Formula; Symmetry; Method; Volume per atom [Å³ per atom]; observed
C26H18Cl6FeN10S2; #2; r²SCAN+rVV10; 11.7; -
C3H4F3NO; #14; r²SCAN+rVV10; 9.8; volume = 10.55 Å³/atom (141 K, diffraction)
Fr2Rb2OAt2; #139; r²SCAN+rVV10; 44.8; -
Rh5Zn4Sn; #123; r2SCAN; 14.0; -
BaAgPdF6; #1; r2SCAN; 14.2; -
La4CoBiSb; #63; r²SCAN+rVV10; 31.2; -
Au2GaBi2; #12; r2SCAN; 23.7; -
C6H13O3P; #11; r²SCAN+rVV10; 8.2; volume = 8.77 Å³/atom (203 K, diffraction)
SrPdAgSn2; #119; r2SCAN; 24.7; -
Rb2Ir3S6; #12; r2SCAN; 22.8; -
Sr8Pd2In; #12; r2SCAN; 38.7; -
K3LiHf2Te6; #12; r²SCAN+rVV10; 31.9; -